Task: estimate the r²SCAN result for Ag16Mg7ZnGe8O32 [I-4].
Answer: density 5.77 g/cm^3, formation energy ΔEcp relative to the most competing phases 43 meV/atom and cohesion energy 4.25 eV/atom

Q: What does r²SCAN give for RhNb8Mo3O32 [P1]?
A: The density is 4.42 g/cm^3, the formation energy ΔEcp relative to the most competing phases is 68 meV/atom and the cohesion energy is 6.15 eV/atom.

Task: estimate the r²SCAN result for GdCo4B [P6/mmm].
Answer: density 8.99 g/cm^3, formation energy ΔEcp relative to the most competing phases 44 meV/atom, cohesion energy 5.05 eV/atom and DOS at the Fermi level 0.57 per eV per atom

Q: What does r²SCAN give for MgB2O4 (magnesium metaborate) [Pbcn]?
A: The density is 2.69 g/cm^3, the formation energy ΔEcp relative to the most competing phases is 69 meV/atom and the cohesion energy is 6.33 eV/atom.

Task: estimate the r²SCAN result for Ag16Mg8Ge7SiO32 [I-4].
Answer: density 5.65 g/cm^3, formation energy ΔEcp relative to the most competing phases 43 meV/atom and cohesion energy 4.37 eV/atom

Task: estimate the r²SCAN result for BiMgO3 [P21/c].
Answer: density 7.30 g/cm^3, formation energy ΔEcp relative to the most competing phases 117 meV/atom and cohesion energy 4.24 eV/atom

Task: estimate the r²SCAN result for Bi31RuO32Se16 [P4mm].
Answer: density 9.34 g/cm^3, formation energy ΔEcp relative to the most competing phases 36 meV/atom, cohesion energy 3.61 eV/atom and DOS at the Fermi level 0.00 per eV per atom

Q: What does r²SCAN give for rock-salt baria [Fm-3m]?
A: The density is 5.98 g/cm^3 and the cohesion energy is 5.20 eV/atom.
In the lab, it shows a density of 5.992 g/cm³ (rock salt, 298 K, X-ray density) and a cohesive energy of 5.04 eV per atom (with the zero-point motion left in, extrapolated to 0 K, from enthalpies of formation and atomisation).

Task: estimate the GGA-PBEsol result for Pa15SbN16 [Im-3m].
Answer: density 13.31 g/cm^3, formation energy ΔEcp relative to the most competing phases 161 meV/atom and DOS at the Fermi level 0.63 per eV per atom

Q: What does r²SCAN give for La4Ti9Si4O30 [C2/m]?
A: The density is 4.73 g/cm^3, the formation energy ΔEcp relative to the most competing phases is -14 meV/atom, the cohesion energy is 6.83 eV/atom and the DOS at the Fermi level is 0.04 per eV per atom.

Task: estimate the r²SCAN+rVV10 result for ZrTiB4 [P6/mmm].
Answer: density 5.39 g/cm^3, formation energy ΔEcp relative to the most competing phases 19 meV/atom, cohesion energy 7.11 eV/atom and DOS at the Fermi level 0.11 per eV per atom

Q: What does HSE give for Nb3N2 [R-3c]?
A: The density is 8.35 g/cm^3 and the formation energy ΔEcp relative to the most competing phases is 35 meV/atom.

Q: What does r²SCAN give for Ti5In3 [P4/mmm]?
A: The density is 6.40 g/cm^3, the formation energy ΔEcp relative to the most competing phases is 14 meV/atom, the cohesion energy is 4.05 eV/atom and the DOS at the Fermi level is 0.53 per eV per atom.

Q: What does r²SCAN+rVV10 give for skippenite (Bi2TeSe2) [R-3m]?
A: The density is 7.55 g/cm^3, the formation energy ΔEcp relative to the most competing phases is 41 meV/atom and the cohesion energy is 2.95 eV/atom.
Experimentally, it has a density of 7.94 g/cm³ (skippenite, calculated from X-ray cell).

Task: estimate the r²SCAN+rVV10 result for MgSn2As2 [R-3m].
Answer: density 5.76 g/cm^3, formation energy ΔEcp relative to the most competing phases 38 meV/atom, cohesion energy 3.26 eV/atom and DOS at the Fermi level 0.22 per eV per atom

Q: What does GGA-PBEsol give for Ti2N (dititanium nitride) [Cmcm]?
A: The density is 4.88 g/cm^3 and the DOS at the Fermi level is 0.73 per eV per atom.
In the lab, Ti2N (P42/mnm) shows a density of 4.913 g/cm³ (X-ray density).

Task: estimate the r²SCAN result for La2NiRuO6 [P21/c].
Answer: density 7.23 g/cm^3, formation energy ΔEcp relative to the most competing phases -22 meV/atom and cohesion energy 6.10 eV/atom

Task: estimate the r²SCAN result for Zr3Ta2C5 [R-3m].
Answer: density 9.47 g/cm^3, formation energy ΔEcp relative to the most competing phases 6 meV/atom, cohesion energy 8.02 eV/atom and DOS at the Fermi level 0.24 per eV per atom

Q: What does r²SCAN give for MgIrSn [F-43m]?
A: The density is 9.18 g/cm^3, the formation energy ΔEcp relative to the most competing phases is 11 meV/atom, the cohesion energy is 4.43 eV/atom and the DOS at the Fermi level is 0.49 per eV per atom.

Q: What does r²SCAN+rVV10 give for Ti2Si2O7 [C2/m]?
A: The density is 3.63 g/cm^3, the formation energy ΔEcp relative to the most competing phases is 45 meV/atom and the cohesion energy is 6.68 eV/atom.

Q: What does r²SCAN give for Ba2La2O5 [Pbam]?
A: The density is 5.76 g/cm^3, the formation energy ΔEcp relative to the most competing phases is 58 meV/atom and the cohesion energy is 6.13 eV/atom.

Q: What does r²SCAN give for Ba4Zr3O10 [I4/mmm]?
A: The density is 6.10 g/cm^3, the formation energy ΔEcp relative to the most competing phases is 0 meV/atom and the cohesion energy is 6.65 eV/atom.

Task: estimate the r²SCAN result for La4TeS3 [P63/mmc].
Answer: density 5.86 g/cm^3, formation energy ΔEcp relative to the most competing phases 12 meV/atom, cohesion energy 5.63 eV/atom and DOS at the Fermi level 0.36 per eV per atom

Task: estimate the r²SCAN+D4 result for Bi2AsS2 [P-1].
Answer: density 6.67 g/cm^3 and formation energy ΔEcp relative to the most competing phases 186 meV/atom

Task: estimate the r²SCAN result for HgZn3Te4 [Pmn21].
Answer: density 6.25 g/cm^3, formation energy ΔEcp relative to the most competing phases 10 meV/atom and cohesion energy 2.21 eV/atom

Q: What does r²SCAN give for Fe2Zn5 [C2/m]?
A: The density is 7.86 g/cm^3, the formation energy ΔEcp relative to the most competing phases is 55 meV/atom, the cohesion energy is 2.36 eV/atom and the DOS at the Fermi level is 0.37 per eV per atom.

Q: What does r²SCAN+rVV10 give for BaMg2Bi2 [P-3m1]?
A: The density is 5.93 g/cm^3, the formation energy ΔEcp relative to the most competing phases is -98 meV/atom and the cohesion energy is 2.98 eV/atom.
As measured, it has a density of 5.95 g/cm³ (Al2CaSi2 type, X-ray density).

Task: estimate the r²SCAN+rVV10 result for Cs2GaF5 [P4/mmm].
Answer: density 4.27 g/cm^3, formation energy ΔEcp relative to the most competing phases 6 meV/atom and cohesion energy 4.22 eV/atom

Q: What does r²SCAN give for Co2Ni4Cu [R-3m]?
A: The density is 9.23 g/cm^3, the formation energy ΔEcp relative to the most competing phases is 31 meV/atom, the cohesion energy is 4.55 eV/atom and the DOS at the Fermi level is 0.91 per eV per atom.

Task: estimate the r²SCAN result for Rb4OI2 [I4/mmm].
Answer: density 3.60 g/cm^3, formation energy ΔEcp relative to the most competing phases -6 meV/atom and cohesion energy 2.67 eV/atom

Task: estimate the r²SCAN result for Ca2NdSbO6 [P21/c].
Answer: density 5.35 g/cm^3

Task: estimate the r²SCAN result for CaZr4N5 [I4/m].
Answer: density 6.39 g/cm^3, formation energy ΔEcp relative to the most competing phases 25 meV/atom, cohesion energy 6.74 eV/atom and DOS at the Fermi level 0.25 per eV per atom